Simulation summary

orthorhombic O4 Pt1 Se1 (Cmcm), at 5 GPa | evGW@r²SCAN | calculated direct band gap: 1.851 eV
KBeP (P63/mmc) | optPBE-vdW | effective mass of electrons: 0.44 m_0
hexagonal Au1 Bi1 Ca1 (P63/mmc) | r²SCAN+D3(BJ)-ATM | atomic volume: 26.8 Å3/atom; vs experimental value: Au1 Bi1 Ca1 (F-43m): volume = 26.80 Å³/atom (diffraction)
monoclinic C10H6O6 (C2/c) | r²SCAN+D3(BJ) (remark: doubtful: two programs disagree under rVV10) | cell length b: 6.675 angstrom | shortest H–neighbor distance in the first coordination shell: 1.010 angstrom; vs experimental value: a = 13.226, b = 6.747, c = 10.358 Å (296 K, X-ray diffraction, on the paper's own axes)
monoclinic Ca1 K1 O4 P1 (P21/c) | GGA-PBEsol | static dielectric constant κ: 7.1
Ti5Hf (Amm2), on the lattice of Ti5Ta | GGA-PBEsol | electronic DOS in a window of about ±0.2 eV centered on the Fermi energy: 1.161 states/eV per atom
monoclinic ordered InAs0.125P0.375Sb0.5 (C2) | r2SCAN meta-GGA | ΔE_f: -0.29 eV atom⁻¹
tetragonal B2 Ba1 Ir2 (I4/mmm) | GGA-PBEsol | ΔE_f: -0.47 eV atom⁻¹
La2Y2O4I3Br (I4mm) | optB88-vdW | effective mass of electrons: 1.07 m_0
Ag4IrCu3 (C2/m) | vdW-DF-cx (remark: doubtful: it includes the strain energy of another functional's geometry) | ΔE_f: 0.24 eV atom⁻¹
rhombohedral COS (carbonyl sulphide) (R3m), at 4.5 GPa | r²SCAN+rVV10 | hole eff. mass (directional harmonic avg.): 2.464 m_0
orthorhombic Dy1 In3 Mg2 (Cmmm) | GGA-PBEsol | electronic DOS in a window of about ±0.2 eV centered on the Fermi energy: 1.427 states/eV per atom | spin polarization near E_F: -73.70 % | maximum atom-resolved spin moment: 4.596 μB
Cu3PSe4 (I-42m) | vdW-DF3-opt1 | elastic stiffness constant C44: 38.73 GPa | ν (Hill average): 0.336 | longitudinal sound velocity v_l (polycrystalline): 4.490 km/s | polycrystalline shear wave velocity: 2.230 km/s | elastic Debye temperature θ_D: 273.2 K
cubic La1 N2 (Fm-3m) | HSE06 hybrid DFT | atomic volume: 16.3 Å3/atom
cubic In1 Y2 Zn1 (Fm-3m) | BEEF-vdW | atomic volume: 25.2 Å3/atom
tetragonal Cu3 Ir1 Sc4 (P4/mmm) | HSE06 hybrid DFT | atomic volume: 17.1 Å3/atom
monoclinic P2 S1 Se2 (C2/m), at 0.5 GPa | r²SCAN+D3(BJ) | effective mass of electrons: 0.32 m_0
orthorhombic ordered PbHgS1.5Te0.5 (Amm2) | SG4 | ΔE_f: -0.16 eV atom⁻¹
tetragonal Fe4 Ni1 Pt5 (P4/mmm) | EAM (force field) | elastic stiffness constant C44: 87.68 GPa | ν (Hill average): 0.378 | longitudinal sound velocity v_l (polycrystalline): 4.207 km/s | polycrystalline shear wave velocity: 1.866 km/s | elastic Debye temperature θ_D: 268.1 K
monoclinic Na3TaF8 (sodium octafluorotantalate) (C2/c), at 4 GPa | HSE03 | calculated direct band gap: 6.916 eV
orthorhombic C2 N1 O1 Zr4 (Cmmm) | HSE06 hybrid DFT | calculated VBM–CBM gap: 0.00 eV
Pb2SnHf3O9 (P4/mmm) | PBE0 | calculated direct band gap: 3.848 eV
tetragonal Li5 P1 Se1 (P4/mmm) | MACE-MPA-0 (machine-learned potential) | lowest zone-centre optic mode frequency (negative when imaginary): 92.86 cm⁻¹
orthorhombic Ba1 Cd1 Ga2 Zn1 (Imm2), at the lattice parameters of BaZnInGa2 | PET-OMAD-S (machine-learned potential) | arithmetic mean of the Voigt and Reuss shear moduli: 24.21 GPa | VRH Young's modulus: 61.57 GPa | ν (Hill average): 0.272 | longitudinal sound velocity v_l (polycrystalline): 3.430 km/s | polycrystalline shear wave velocity: 1.920 km/s | elastic Debye temperature θ_D: 223.8 K